Computed values

Crystal	Space group	expt.	Theory	Result
SrPd2SbAs	P4/nmm, #129	-	r²SCAN	number of 4d electrons per palladium atom in filled states 9.3; mean energy of the filled palladium 4d states measured from the Fermi level -3.31 eV; number of 5s electrons per antimony atom in filled states 1.6; mean energy of the filled antimony 5s states measured from the Fermi level -9.79 eV; number of 5p electrons per antimony atom in filled states 3.8; mean energy of the filled antimony 5p states measured from the Fermi level -3.16 eV
K2LiNp2S6	C2/m, #12	-	r2SCAN+rVV10	number of 3p electrons per potassium atom in filled states 6.0; barycentre of the filled part of the K 3p band referenced to the valence band edge E_v -13.38 eV; number of 6d electrons per neptunium atom in filled states 2.5; number of 5f electrons per neptunium atom in filled states 3.9; barycentre of the filled part of the Np 5f band referenced to the valence band edge E_v -1.08 eV; number of 3p electrons per sulfur atom in filled states 4.6
K3MnO3	P2_1/c, #14	volume = 18.13 Å³/atom (diffraction)	r2SCAN+U	atomic volume 18.1 A^3/atom
ordered Cr2Ga0.5Al0.5C	P-6m2, #187	-	r²SCAN	(ρλ)_max (worst transport axis) 39.6 ×10⁻¹⁶ Ω m²
PbCu4(SeO3)4Br2	C2/c, #15	-	r²SCAN	m_h* along a 12 mₑ; b-axis hole effective mass 48 mₑ
Sr4PtAu3	Pmm2	-	r²SCAN	modulus of elasticity in shear 21.2 GPa; elastic modulus 55.2 GPa; Poisson's coefficient ν 0.30; volumetric mass density 8.23 g cm⁻³; B 46.1 GPa; universal anisotropy index A^U 0.21
Na2MgRhO4	P2/m	-	r²SCAN	formation energy per atom -1.80 eV per atom
ZrPd5As	P4/mmm, #123	-	r²SCAN	number of 4d electrons per zirconium atom in filled states 2.7; mean energy of the filled zirconium 4d states measured from the Fermi level -3.60 eV; number of 4d electrons per palladium atom in filled states 9.2; mean energy of the filled palladium 4d states measured from the Fermi level -3.68 eV; number of 4s electrons per arsenic atom in filled states 1.6; mean energy of the filled arsenic 4s states measured from the Fermi level -12.20 eV